We ran DFT-PBE on zinc-blende BP (under biaxial strain of -0.75% in the (110) plane) and found that its harmonic average of the effective mass of holes over crystal directions is 0.282 m₀, its strain-induced change in total energy is 2.063 meV/atom and its mean in-plane normal stress in the tension-positive convention is -3.298 GPa.
We ran mBJ on cubic InP (space group F-43m, no. 216) (-2.4% uniaxial deformation along [111]) and found that its harmonic average of the effective mass of holes over crystal directions is 0.258 m₀. As measured, unstrained InP (F-43m) has a hole mass of 0.64 m_e.
When NaAsCO (space group R3m) is calculated with DFT-PBEsol, the harmonic average of the effective mass of holes over crystal directions is 1.433 m₀.
When Mg3Sb2 (space group P-3m1, no. 164) (under biaxial strain of -3% in the (0001) plane) is calculated with DFT-PBEsol (remark: doubtful: the gap is so narrow that the bands may be inverted), the harmonic average of the effective mass of holes over crystal directions is 0.254 m₀. Experiment gives unstrained Mg3Sb2 (hexagonal, P-3m1) a hole mass of 0.57 m_e (density-of-states).
When SrSe (space group Fm-3m) (on the lattice of BaSe) is calculated with DFT-PBE, the harmonic average of the effective mass of holes over crystal directions is 0.472 m₀.
We ran DFT (LDA) on Al2As2InP (space group I-4m2, no. 119) and found that its harmonic average of the effective mass of holes over crystal directions is 0.203 m₀, its G_Hill is 38.41 GPa, its Young's modulus E in the Hill approximation is 98.15 GPa, its elastic stiffness c11 is 134.0 GPa and its elastic stiffness c12 is 32.34 GPa.
When Al4MgO8Zn (space group F-43m, no. 216) is calculated with DFT-PBE (remark: doubtful), the harmonic average of the effective mass of holes over crystal directions is 1.081 m₀.
When Cu3In2O6Y (space group C2/m, no. 12) is calculated with PBEsol+U (remark: doubtful), the harmonic average of the effective mass of holes over crystal directions is 2.830 m₀.
We ran DFT-PBE on rock-salt HNa and found that its harmonic average of the effective mass of holes over crystal directions is 1.482 m₀, its G_Hill is 19.32 GPa, its Young's modulus E in the Hill approximation is 45.41 GPa, its elastic stiffness c11 is 43.98 GPa, its elastic stiffness c12 is 12.98 GPa and its elastic stiffness c44 is 22.38 GPa.
When FLaO (space group R-3m, no. 166) (at the lattice parameters of YOF) is calculated with DFT (LDA), the harmonic average of the effective mass of holes over crystal directions is 2.010 m₀.
We ran RPBE on zinc-blende CdTe (+1.5% (001) biaxial strain, out-of-plane dimension fixed) and found that its harmonic average of the effective mass of holes over crystal directions is 0.152 m₀. Experimentally, unstrained CdTe (F-43m) has a hole mass of 0.72 mₑ (of the heavy hole).
We ran DFT-PBEsol on C2HfSi (space group P3m1, no. 156) (under biaxial strain of +1.6% in the (0001) plane) (remark: doubtful) and found that its harmonic average of the effective mass of holes over crystal directions is 0.972 m₀.
We ran DFT-PBEsol on α-B (-2.4% (10-10) biaxial strain, out-of-plane dimension fixed) and found that its harmonic average of the effective mass of holes over crystal directions is 0.268 m₀, its strain-induced change in total energy is 16.38 meV/atom and its mean in-plane normal stress in the tension-positive convention is -15.90 GPa. When unstrained B (β-rhombohedral, R-3m) is measured, the hole mass is 1.8 m_e.
We ran PBE+D3 on Al2AsInP2 (space group I-4m2, no. 119) and found that its harmonic average of the effective mass of holes over crystal directions is 0.251 m₀.
When GaAlN2 (space group P3m1) (+2% biaxial strain in the (11-20) plane, other dimensions held) is calculated with DFT-PBEsol, the harmonic average of the effective mass of holes over crystal directions is 0.550 m₀, the strain-induced change in total energy is 11.89 meV/atom and the mean in-plane normal stress in the tension-positive convention is 8.732 GPa.
When AlBN2 (space group P3m1) is calculated with WC, the harmonic average of the effective mass of holes over crystal directions is 0.831 m₀.
We ran DFT-PBEsol on InN2Sc (space group P-4m2, no. 115) and found that its harmonic average of the effective mass of holes over crystal directions is 1.104 m₀, its G_Hill is 44.06 GPa, its Young's modulus E in the Hill approximation is 119.7 GPa, its elastic stiffness c11 is 232.6 GPa and its elastic stiffness c12 is 76.56 GPa.
When Br2CsO6Rb (space group R3m, no. 160) is calculated with WC, the harmonic average of the effective mass of holes over crystal directions is 1.394 m₀, the highest zone-center phonon frequency of the computed cell is 743.9 1/cm and the mixing enthalpy with respect to R3m RbO3Br and R3m CsO3Br is 3.533 meV/atom.
When BeCdTe3Zn (space group P3m1, no. 156) is calculated with DFT-PBEsol, the harmonic average of the effective mass of holes over crystal directions is 0.251 m₀, the G_Hill is 21.82 GPa, the Young's modulus E in the Hill approximation is 56.94 GPa, the elastic stiffness c11 is 77.90 GPa and the elastic stiffness c12 is 31.48 GPa.
When hexagonal Na3Sb (space group P63/mmc) (+2% biaxial strain in the (0001) plane, other dimensions held) is calculated with DFT-r2SCAN, the harmonic average of the effective mass of holes over crystal directions is 0.341 m₀, the strain-induced change in total energy is 3.633 meV/atom and the mean in-plane normal stress in the tension-positive convention is 1.055 GPa.
When GeHfNi (space group F-43m, no. 216) is calculated with SCAN, the harmonic average of the effective mass of holes over crystal directions is 0.491 m₀, the G_Hill is 96.60 GPa, the Young's modulus E in the Hill approximation is 242.4 GPa, the elastic stiffness c11 is 290.7 GPa and the elastic stiffness c12 is 101.8 GPa.
We ran DFT-PBEsol on zinc-blende CSi (uniaxially strained by -3% along [001], zero transverse strain) and found that its harmonic average of the effective mass of holes over crystal directions is 0.495 m₀, its strain-induced change in total energy is 12.38 meV/atom and its uniaxial stress (+ tensile, − compressive) is -11.86 GPa. Experiment gives unstrained CSi (3C, F-43m) a hole mass of 0.45 m_e.
When half-Heusler NiSbSc is calculated with DFT-PBEsol (remark: doubtful: the gap is so narrow that the bands may be inverted), the harmonic average of the effective mass of holes over crystal directions is 0.354 m₀.
When cubic AsB (under biaxial strain of +0.8% in the (111) plane) is calculated with DFT-PBE, the harmonic average of the effective mass of holes over crystal directions is 0.233 m₀.